In experiments on unstrained SiC (3C (zinc blende), F-43m), the highest zone-centre phonon is 797.5 cm⁻¹ (292 K, FTIR reflectance).
Task: estimate the PBE result for 3C-carborundum (+2% uniaxial strain along [001]) (remark: without LO-TO splitting).
Answer: top optical phonon 768 cm⁻¹

Q: What does r2SCAN give for ordered KTa0.5Nb0.5O3 (space group P4/mmm, no. 123)?
A: The bulk modulus is 203 GPa.

Q: What does PBE give for Na6CS (space group P-6m2, no. 187) (remark: doubtful: it includes the strain energy of another functional's geometry)?
A: The energy of formation is 0.13 eV per atom.

Q: What does PBEsol give for Al3P2As (space group P3m1, no. 156)?
A: The density is 2.836 g/cm³, the mean distance to the nearest neighbour is 2.382 Å, the lattice constant a is 3.918 Å, the lattice constant c is 9.596 Å and the mean distance from the Al site to its 4 nearest neighbours is 2.399 Å.

Task: estimate the PET-OMat-S (machine-learned potential) result for B20 cobalt monosilicide (+0.5% biaxial strain in the (001) plane).
Answer: energy relative to the unstrained cell 0.645 meV/atom and mean in-plane stress, positive in tension 1.899 GPa

Q: What does PBEsol+D3 give for TlInPAs (space group Pmm2, no. 25)?
A: The volume is 27.0 Å³ per atom.

As measured, unstrained ZnS (10-layer polytype, P63mc) has a volume of 19.76 Å³/atom (diffraction).
Q: What does PET-MAD-S 1.6 (machine-learned potential) give for 10H-zinc(II) sulfide (space group P63mc, no. 186) (-1% uniaxial strain along [1-100])?
A: The volume is 19.5 Å³ per atom.

Q: What does PBEsol give for Ge5Si (space group Imm2, no. 44) (+1% biaxial strain in the (001) plane) (remark: without LO-TO splitting)?
A: The top optical phonon is 382 cm⁻¹.